Within DFT-PBEsol, GaSb is found to have a hardness (Vickers, empirical estimate) of 4.606 GPa, a v_L (polycrystal) of 4.053 km s⁻¹, a speed of sound (shear waves, polycrystal) of 2.340 km s⁻¹ and a Debye temperature from elastic constants of 253.1 K. When it is measured, the Knoop hardness is 4.41 GPa, the longitudinal speed of sound is 4.26 km/s (298 K), the transverse speed of sound is 2.52 km/s and the Debye temperature is 270 K (zincblende, 80 K, calorimetric, specific heat).

zinc-blende GaAs (space group F-43m) was studied in MACE-MPA-0 (machine-learned potential), where its hardness (Vickers, empirical estimate) equals 5.016 GPa, its v_L (polycrystal) equals 4.629 km s⁻¹, its speed of sound (shear waves, polycrystal) equals 2.557 km s⁻¹ and its Debye temperature from elastic constants equals 295.6 K. When GaAs (F-43m) is measured, the Knoop hardness is 750 kgf/mm² (50 g load), the longitudinal speed of sound is 5.24 km/s, the transverse speed of sound is 3.35 km/s (300 K) and the Debye temperature is 360 K (zinc blende, calorimetric).

Within MACE-MPA-0+D3(BJ) (machine-learned potential), cubic As3In4P (space group P-43m) is found to have a hardness (Vickers, empirical estimate) of 3.355 GPa, a v_L (polycrystal) of 4.150 km s⁻¹, a speed of sound (shear waves, polycrystal) of 2.046 km s⁻¹ and a Debye temperature from elastic constants of 225.3 K.

Within CHGNet 0.3.0 (machine-learned potential), Si is found to have a hardness (Vickers, empirical estimate) of 6.350 GPa, a v_L (polycrystal) of 7.426 km s⁻¹, a speed of sound (shear waves, polycrystal) of 4.285 km s⁻¹ and a Debye temperature from elastic constants of 518.7 K. Experimentally, Si (Fd-3m) has a Vickers hardness of 12 GPa, a longitudinal speed of sound of 8.4 km/s (298 K), a transverse speed of sound of 5.32 km/s (298 K, quasi-isotropic) and a Debye temperature of 658 K (value at 0 K).

cubic GaIn3Sb4 (space group P-43m) was studied in DFT (LDA) (remark: doubtful), where its hardness (Vickers, empirical estimate) equals 2.729 GPa, its v_L (polycrystal) equals 3.535 km s⁻¹, its speed of sound (shear waves, polycrystal) equals 1.763 km s⁻¹ and its Debye temperature from elastic constants equals 185.2 K.

Within optB86b-vdW, InSb is found to have a hardness (Vickers, empirical estimate) of 2.828 GPa, a v_L (polycrystal) of 3.421 km s⁻¹, a speed of sound (shear waves, polycrystal) of 1.841 km s⁻¹ and a Debye temperature from elastic constants of 186.1 K. Measurements on it find a Knoop hardness of 223 kgf/mm² (zincblende, 300 K), a longitudinal speed of sound of 3.4 km/s, a transverse speed of sound of 1.91 km/s (293 K) and a Debye temperature of 200 K (zincblende, from elastic constants).

Within MACE-MPA-0 (machine-learned potential), zincblende GaN is found to have a hardness (Vickers, empirical estimate) of 14.78 GPa, a v_L (polycrystal) of 6.902 km s⁻¹, a speed of sound (shear waves, polycrystal) of 4.055 km s⁻¹ and a Debye temperature from elastic constants of 589.8 K. Experiment gives it a Knoop hardness of 1830 kgf/mm² (zincblende). Experiment gives GaN (P63mc) a longitudinal speed of sound of 7.8 km/s (from the single-crystal elastic constants) and a transverse speed of sound of 4.44 km/s (from the single-crystal elastic constants). Experiment gives GaN (wurtzite, P63mc) a Debye temperature of 600 K.

Within PBE+D3, cubic As3Ga4Sb (space group P-43m) (remark: doubtful: the k-mesh, or the interpolation on it, may be too coarse) is found to have a hardness (Vickers, empirical estimate) of 4.276 GPa, a v_L (polycrystal) of 4.265 km s⁻¹, a speed of sound (shear waves, polycrystal) of 2.336 km s⁻¹ and a Debye temperature from elastic constants of 265.1 K.

Within SevenNet-l3i5 (machine-learned potential), Ge is found to have a hardness (Vickers, empirical estimate) of 4.042 GPa, a v_L (polycrystal) of 4.350 km s⁻¹, a speed of sound (shear waves, polycrystal) of 2.297 km s⁻¹ and a Debye temperature from elastic constants of 265.9 K. As measured, it has a Vickers hardness of 780 kgf/mm², or 7.65 GPa (diamond), a longitudinal speed of sound of 5.295 km/s (cubic, 0 K), a transverse speed of sound of 3.207 km/s (cubic, 0 K) and a Debye temperature of 370 K (diamond structure, approximate value).

cubic C3Ge5 (space group P-43m) was studied in DFT (LDA), where its hardness (Vickers, empirical estimate) equals 17.17 GPa, its v_L (polycrystal) equals 7.024 km s⁻¹, its speed of sound (shear waves, polycrystal) equals 4.337 km s⁻¹ and its Debye temperature from elastic constants equals 595.1 K.

cubic GaIn3N4 (space group P-43m) was studied in DFT-PBE (remark: doubtful), where its hardness (Vickers, empirical estimate) equals 8.715 GPa, its v_L (polycrystal) equals 5.643 km s⁻¹, its speed of sound (shear waves, polycrystal) equals 2.971 km s⁻¹ and its Debye temperature from elastic constants equals 401.7 K.

Within DFT-PBEsol, alpha-Sn is found to have a hardness (Vickers, empirical estimate) of 3.331 GPa, a v_L (polycrystal) of 3.556 km s⁻¹, a speed of sound (shear waves, polycrystal) of 1.977 km s⁻¹ and a Debye temperature from elastic constants of 200.5 K. When it is measured, the Debye temperature is 210 K (gray). When Sn (I41/amd) is measured, the Vickers hardness is 5 kgf/mm² (typical value), the longitudinal speed of sound is 3.32 km/s (293 K, isotropic solid) and the transverse speed of sound is 1594 m/s (293 K).